DFT results

When Sc$_{6}$MoO$_{12}$ (space group R$\bar{3}$, #148) is calculated with HSE, the volume is 11.2 Å³ per atom.

When ZnV$_{2}$O$_{6}$ (space group Amm2, #38) is calculated with MACE-MPA-0+D3(BJ) (machine-learned potential), the volume is 15.5 Å³ per atom. Experiment gives ZnV2O6 (C2) a volume of 11.07 Å³/atom (diffraction).

When TaCoSn (space group P-62m) is calculated with GGA-PBEsol, the volume is 15.8 Å³ per atom.

We ran r2SCAN+D3(BJ) on N (space group P4$_{2}$/mnm, #136) (remark: doubtful: two programs disagree under rev-vdW-DF2) and found that its volume is 19.1 Å³ per atom.

When Bi2TeO6 (space group Cmce) (at 9 GPa) is calculated with GGA-PBEsol, the volume is 12.5 Å³ per atom.

We ran rev-vdW-DF2 on VMo$_{4}$S$_{4}$Se$_{6}$ (space group P3m1, #156) and found that its volume is 19.1 Å³ per atom.

When Ru$_{3}$CoAl$_{4}$ (space group I4/mmm, #139) (+0.5% biaxial strain in the (110) plane) is calculated with MACE-MPA-0 (machine-learned potential), the volume is 13.3 Å³ per atom.

When C12H8AgN5O3 (space group C2) is calculated with HSE06+D3, the volume is 11.2 Å³ per atom. Measurements on it find a volume of 11.46 Å³/atom (293 K, diffraction).